Calculated properties

* Pd2BaO4 [I4_1/a]: hybrid DFT (HSE06) calculated VBM–CBM gap 0.51 eV
* NbBiSr2O6 [P4mm]: DFT (r2SCAN) effective mass of conduction electrons within the a–b plane 2.1 mₑ, m_e* along c 6.0 mₑ
* Mg2Pt9Ge [P4/mmm]: DFT (r2SCAN) ħω_p 4.29 eV, rms electron group velocity at E_F 3.83 ×10⁵ m/s, bulk resistivity × electron mean free path 11.1 ×10⁻¹⁶ Ω m², ω_p,min 3.60 eV, maximum plasma frequency 4.60 eV, resistivity × MFP along the best axis 9.80 ×10⁻¹⁶ Ω m²
* RuYLa [I4mm]: r2SCAN+rVV10 ħω_p 2.42 eV, rms electron group velocity at E_F 3.56 ×10⁵ m/s, bulk resistivity × electron mean free path 32.2 ×10⁻¹⁶ Ω m², ω_p,min 2.40 eV, maximum plasma frequency 2.44 eV, resistivity × MFP along the best axis 29.2 ×10⁻¹⁶ Ω m²
* orthorhombic MnNaO2: r2SCAN+U average volume per atom 10.8 Å³/atom; vs experimental value: volume 10.84 Å³/atom (diffraction)
* Ba4ONF2 [P2/m]: DFT (r2SCAN) EFG V_zz (O) -0.56 ×10²¹ V/m², η of the EFG at O 0.77, magnitude of the O quadrupole coupling constant 0.346 MHz, highest-frequency O NQR line 0.095 MHz, EFG V_zz (N) 0.45 ×10²¹ V/m², η of the EFG at N 0.12
* C13H16Br2Zr [P-1]: r2SCAN+rVV10 shear modulus of elasticity 5.4 GPa, E 13.9 GPa, lateral contraction ratio ν 0.28, ρ_calc 2.05 g/cc, modulus of hydrostatic compression 10.5 GPa, A^U 0.72
* NiZr6Te2 [P-62m]: DFT (r2SCAN) bulk modulus 121 GPa